DFT results

Formula	Symmetry	Method	Magnetic moment per atom [Bohr magnetons per atom]	experimental value
orthorhombic K2PtS2	Immm	DFT-r2SCAN	0.0	-
trigonal RbIrSeS	P3m1	DFT-r2SCAN	0.0	-
monoclinic GaSbCl6	P2_1/c	r2SCAN+rVV10	0.0	-
monoclinic CuGe2P3	Cc	r2SCAN+rVV10	0.0	-
tetragonal Ca2NiB2N2	P-4m2	DFT-PBE	0.0	-
C15 LuFe2	Fd-3m	DFT-r2SCAN	1.2	saturation moment per atom 0.99 μB (4.2 K, saturation magnetization)
MgHf4Se8	R-3m	DFT-r2SCAN	0.0	-
ZrTiS6	P21/m	r2SCAN+rVV10	0.0	-